First-principles data

Compound	Space group	observed	Theory	Calculated band gap [eV]
KPtAs	P21/c	-	r2SCAN meta-GGA	0.0
Cs2ZrWN4	I-4, tetragonal	-	GGA-PBE	2.0
LiAlSi3O8	P1, triclinic	-	r2SCAN meta-GGA	5.8
Cu2Fe5S8	P-4m2, tetragonal	-	r2SCAN meta-GGA	0.2
RbLi2Ag2Br5	C2	-	r2SCAN meta-GGA	2.5
CuTa2O6	P42/mnm	CuTa2O6 (phase not stated): band gap 2.4 eV (approximate)	r2SCAN meta-GGA	0.0
NaLi4F5	R-3m	-	HSE06 hybrid DFT	10.0
CsAsF6	R-3m	-	GW (G₀W₀@r2SCAN)	11.2
NaLiAu2S4	C2/m	-	DD-r2SCANH with spin-orbit coupling	1.2
Ca2Zn2P2Te	R-3m	-	DD-r2SCANH with spin-orbit coupling	1.4
O3-NaRhO2	-	band gap 1.8 eV (298 K, UV-vis diffuse reflectance)	HSE06 hybrid DFT	3.2
AuI2Cl	P2_1/m, monoclinic	-	HSE06 hybrid DFT	1.5
RbAuS2	Pmmm, orthorhombic	-	r2SCAN meta-GGA	0.6
SrMg4GeSb2	R-3m	-	HSE06 hybrid DFT	0.9
LuMg2TaN4	P2/c, monoclinic	-	G0W0 with spin-orbit coupling	1.8
Mn2FeCl6	Pnnm, orthorhombic	-	r2SCAN+U	3.2
KSbS2	R-3m, rhombohedral	KSbS2 (C2/c): band gap 1.67 eV (polycrystal, 300 K, database entry flagged as not calculated)	r2SCAN+rVV10	1.2
MgZnS2	Pna2_1, orthorhombic	-	r2SCANh	4.1
Cs2InGaH4	Pmma	-	r2SCAN meta-GGA	0.6
Lu3CuBS6Cl	P6_3mc, hexagonal	-	r2SCANh	2.5
Li3HgN	Pm-3m, cubic	-	HSE06 hybrid DFT	0.0
Cs2NaScI6	Fm-3m, cubic	optical gap 3.1 eV (powder, diffuse reflectance)	DD-r2SCANH with spin-orbit coupling	4.3
RbKLiAlF6	F-43m, cubic	-	HSE06 hybrid DFT	10.1
CsNa2TaS4	Ama2	-	HSE06 hybrid DFT	3.8
CsAuO2	Pmma, orthorhombic	-	r2SCANh	2.8
Ag2ICl	R32, rhombohedral	-	HSE06 hybrid DFT	2.8
SnS	Cmc2_1, orthorhombic	SnS (herzenbergite, Pnma): band gap 1.1 eV (indirect)	GW (G₀W₀@r2SCAN)	1.5
PbBiO2I	Cmcm, orthorhombic	PbBiO2I (alloy, I4/mmm): band gap 2.39 eV (optical absorption edge)	HSE06 hybrid DFT	2.9
half-Heusler TiNiSn	F-43m, cubic	-	HSE06 hybrid DFT	0.6
Ba4Nb2O9	P-3m1	-	HSE06 hybrid DFT	4.5
LuBiO3	P2_1/m, monoclinic	-	HSE06 with spin-orbit coupling	3.3
CrFeP	Pnma	-	r2SCAN meta-GGA	0.6